r²SCAN+rVV10 predicts that tetragonal potassium superoxide has a cell volume per atom of 16.3 Å³/atom. Experimentally, KO2 (I4/mmm) has a volume of 18.16 Å³/atom (diffraction).

rev-vdW-DF2 predicts that cobalt phosphorus trisulfide [C2/m] has a cell volume per atom of 17.4 Å³/atom.

revPBE predicts that O12 Rb2 Se4 Zn3 [P21/c] has a cell volume per atom of 20.6 Å³/atom. Experimentally, it has a volume of 17.32 Å³/atom (293 K, diffraction).

BLYP gives half-Heusler lithium zinc phosphide a cell volume per atom of 16.7 Å³/atom. When LiZnP (F-43m) is measured, the volume is 16.08 Å³/atom (diffraction).

PBE+D3 predicts that Cd1 Cs1 Se3 Y1 [Cmcm] has a cell volume per atom of 30.8 Å³/atom. Experiment gives it a volume of 30.91 Å³/atom (153 K, diffraction).

DFT (LDA) gives Cs1 Hg1 Se3 Y1 [Cmcm] a cell volume per atom of 28.9 Å³/atom. Experimentally, it has a volume of 30.65 Å³/atom (153 K, diffraction).

DFT-r2SCAN predicts that cesium hydroxide [Cmc21] has a cell volume per atom of 18.6 Å³/atom.

BEEF-vdW predicts that tin niobate [C2/c] has a cell volume per atom of 13.6 Å³/atom. As measured, it has a volume of 12.87 Å³/atom (diffraction).

DFT-r2SCAN gives gamma-silver tungstate a cell volume per atom of 14.6 Å³/atom.

DFT-PBE predicts that L12 TmIn3 has a cell volume per atom of 24.7 Å³/atom. In experiments on it, the volume is 22.10 Å³/atom (diffraction).

r²SCANh gives Ca3Fe2Si3O12 [Ia-3d] a cell volume per atom of 10.9 Å³/atom. In experiments on it, the volume is 10.97 Å³/atom (293 K, diffraction).

AM05 predicts that Ga1 Pd1 [P213] has a cell volume per atom of 14.5 Å³/atom. In the lab, Ga1 Pd1 (P213) shows a volume of 14.68 Å³/atom (295 K, diffraction).

vdW-DF2 gives alunite (KAl3(SO4)2(OH)6) a cell volume per atom of 9.9 Å³/atom. When it is measured, the volume is 9.42 Å³/atom (diffraction).

BEEF-vdW predicts that orpiment (arsenic trisulfide) [P21/c] has a cell volume per atom of 28.9 Å³/atom. As measured, As2S3 (P21/c) has a volume of 23.38 Å³/atom (diffraction).

PBE0 predicts that bismuth germanate [I-43d] has a cell volume per atom of 15.7 Å³/atom. Experimentally, it has a volume of 15.34 Å³/atom (diffraction).

vdW-DF-cx gives Br2 Hg3 Se2 [C2/m] a cell volume per atom of 28.7 Å³/atom. When Br2 Hg3 Se2 (C2/m) is measured, the volume is 28.79 Å³/atom (diffraction).